{"formula": "RhNi₂AgAl₄ intermetallic", "sg": "P4/mmm", "xc": "LDA", "volume [Å³ per atom]": 12.8}
{"formula": "Ag₂ZnO₄ (silver zinc oxide)", "sg": "I4₁/a", "xc": "PBEsol", "formation energy [eV per atom]": -0.40}
{"formula": "Pt2CoNiSi4", "sg": "Pm", "xc": "PBEsol", "formation energy [eV per atom]": -0.70}
{"formula": "CdI2-type SnSe₂", "xc": "GW (G₀W₀@PBE)", "calculated smallest direct gap [eV]": 1.337, "lab value": "smallest direct gap 1.62 eV (optical measurement)"}
{"formula": "Fe₄Co intermetallic", "sg": "Fmmm", "case": "(001) plane strained biaxially by +2%", "xc": "EAM (force field)", "energy relative to the unstrained cell [meV/atom]": 9.195, "mean in-plane stress, positive in tension [GPa]": 6.065}
{"formula": "Co₇PtPd₆ intermetallic", "sg": "P4/mmm", "case": "under 12 GPa pressure", "xc": "WC", "density of states within about 0.4 eV of the Fermi level [states/eV per atom]": 1.159, "spin polarisation near the Fermi level [%]": -66.69, "largest spin moment on one atom [μB]": 1.843}
{"formula": "SrBi₃ intermetallic", "sg": "Pm3̄m", "case": "in the CaBi₃ lattice", "xc": "PET-MAD-S 1.6 (machine-learned potential)", "bulk modulus [GPa]": 56}
{"formula": "As2Sr2CaCu2O8", "sg": "I4/mmm", "xc": "LDA", "calculated band gap [eV]": 0.00}
{"formula": "ordered Hg₀.₅Zn₀.₅Se", "sg": "P3m1", "case": "uniaxially strained by +2.4% along [11̄00], zero transverse strain", "xc": "PW91", "energy relative to the unstrained cell [meV/atom]": 3.258, "uniaxial stress, positive in tension [GPa]": 1.556}
{"formula": "PtCu₆ intermetallic", "sg": "R3̄m", "case": "(0001) plane strained biaxially by -3%", "xc": "optB88-vdW", "density of states within about 0.2 eV of the Fermi level [states/eV per atom]": 0.306}
{"formula": "Sn2ZrTiO6", "sg": "R3m", "xc": "PW91", "remark": "doubtful: it includes the strain energy of another functional's geometry", "formation energy [eV per atom]": -2.40}
{"formula": "In2SSeTe", "case": "sheet", "xc": "PBE", "remark": "doubtful", "work function [eV]": 5.50}